First-principles data

DFT (PBEsol) run on AlCuRh in Pmmm finished: density = 6.878 g/cm³, mean distance to the nearest neighbour = 2.423 Å, lattice constant a = 2.687 Å, lattice constant b = 4.150 Å, lattice constant c = 12.56 Å, mean distance from the Rh site to its 10 nearest neighbours = 2.635 Å
DFT (PBEsol) run on CoOPdS in R3m, -1% equibiaxial strain in (11-20) finished: lattice constant a = 3.002 Å, lattice constant c = 18.88 Å, density = 7.141 g/cm³, mean distance to the nearest neighbour = 2.003 Å, shortest distance from O to its first shell of neighbours = 1.966 Å, longest distance from O to its first shell of neighbours = 1.998 Å
PET-OMat-S (machine-learned potential) run on Rb2CuAsCl6 in P-3m1 finished: lowest optical phonon at the zone centre (negative if imaginary) = -53.12 cm⁻¹
HSE06@PBE run on Pb2SSe in Amm2 finished: theoretical smallest direct gap = 1.329 eV [observed: PbS0.5Se0.5 (alloy, Fm-3m): band gap = 0.33 eV (300 K)]
MACE-MPA-0 (machine-learned potential) run on MgSb4Sn2Zn in I-4 finished: elastic constant C44 = 16.97 GPa
DFT-LDA run on HgS6Zn5 in P3m1 finished: theoretical band gap = 0.91 eV
DFT (PBEsol) run on MnOsSn in P6_3/mmc finished: theoretical band gap = 0.00 eV
DFT (PBE) run on Al2GaInSe6 in R3, +2.4% equibiaxial strain in (0001) finished: lattice constant a = 6.793 Å, lattice constant c = 17.59 Å, density = 5.049 g/cm³, mean distance to the nearest neighbour = 2.620 Å, shortest distance from Se to its first shell of neighbours = 2.588 Å, longest distance from Se to its first shell of neighbours = 2.865 Å
PBE+D3(BJ) run on beta-NaFeO2-type GeN2Zn, +2.4% equibiaxial strain in (010) finished: theoretical band gap = 1.39 eV [observed: unstrained GeN2Zn (Pna21): band gap = 3.2 eV (powder, diffuse reflectance at room temperature)]
HSE06@PBE run on HfO4Sn in P2/c, -3.6% equibiaxial strain in (010) finished: theoretical smallest direct gap = 5.086 eV
WC run on rock-salt LaTe, -1.5% equibiaxial strain in (110) finished: volume = 32.5 Å³ per atom [observed: unstrained LaTe (Fm-3m): volume = 32.91 Å³/atom (diffraction)]
optB86b-vdW run on LiZnAuSn in F-43m, at 6 GPa finished: theoretical band gap = 0.00 eV
PBE+U run on Li2MnO10V3 in Pm finished: net moment = 0.25 μB per atom
PET-OMat-S (machine-learned potential) run on CoMo3Ru3 in R3m, +1.5% equibiaxial strain in (0001) finished: volume = 14.5 Å³ per atom
DFT (PBEsol) run on AlO4Ta in Pbcn, +1% equibiaxial strain in (010) finished: volume = 10.2 Å³ per atom [observed: unstrained AlO4Ta (Pbcn): volume = 10.06 Å³/atom (diffraction)]
PBE+D3(BJ) run on GaGe2V in R3m finished: volume = 16.3 Å³ per atom